Computed values

According to DFT-LDA, a (0 1 0)-oriented orthorhombic TiRuSi surface in #62 (7.9 Å thick film) has a calculated bandgap energy of 0.0 eV.

At the r²SCAN+D3(BJ)-ATM level, a (1 1 0)-oriented tetragonal ordered TiIn0.8Ga0.2 surface in #123 (4.1 Å thick film) shows a workfunction of 4.2 eV.

According to r²SCAN, the neutral germanium vacancy (V_Ge) in tetragonal Ti3GeO8 in #115 (48-atom cell, chemical potentials of the pure elements) has a defect formation enthalpy ΔH_f of 11.9 eV.

According to HSE, Br substituting for O in YBiO3 in R3c (8.33% Br) has a calculated widest band gap in the vicinity of the Fermi level of 1.907 eV, a calculated electronic gap between occupied and empty levels of 1.208 eV, a M_tot per cell of 1 μB and a largest single-site spin moment (m_max) of 0.412 μB. In experiments on YBiO3 (defective fluorite-type cubic, Fm-3m), the smallest direct gap is 3.6 eV (film, spectroscopic ellipsometry and optical transmission).

At the MACE-MPA-0 (machine-learned potential) level, orthorhombic AgCu2Al in #59 shows a volume of 14 A^3/atom.

At the r²SCAN level, rhombohedral RhPtCu2 in #160 shows a formation energy per atom of 0.0 eV/atom.

At the r²SCAN+rVV10 level, trigonal Ru3Ir2Co in #164 shows a magnetic moment of 0.4 Bohr magnetons per atom.

At the DFT-LDA level, rhombohedral La6Rh2CoPt in #146 shows a density of states within about 0.4 eV of the Fermi energy of 0.760 states/eV per atom.

At the HSE level, a (0 1 0)-oriented wurtzite-derived zinc titanium nitride surface (13.0 Å thick film) shows a calculated bandgap energy of 3.0 eV.

According to r²SCAN, the neutral platinum vacancy (V_Pt) (site 2 of 5) in tetragonal Mg3Pt12Ag in #123 (simulation box of 32 atoms) has a density of states within about 0.4 eV of the Fermi energy of 0.729 states/eV per atom.

According to r²SCAN, the neutral sulfur vacancy (V_S) (site 2 of 3) in a sheet of ordered PtS0.75Se1.25 (simulation box of 36 atoms) has a calculated widest band gap in the vicinity of the Fermi level of 0.706 eV and a calculated electronic gap between occupied and empty levels of 0.706 eV.

According to HSEsol, a (1 1 0)-oriented orthorhombic Ba2MgBi2 surface in #36 (14.4 Å thick film) has an ionization potential of 3.1 eV.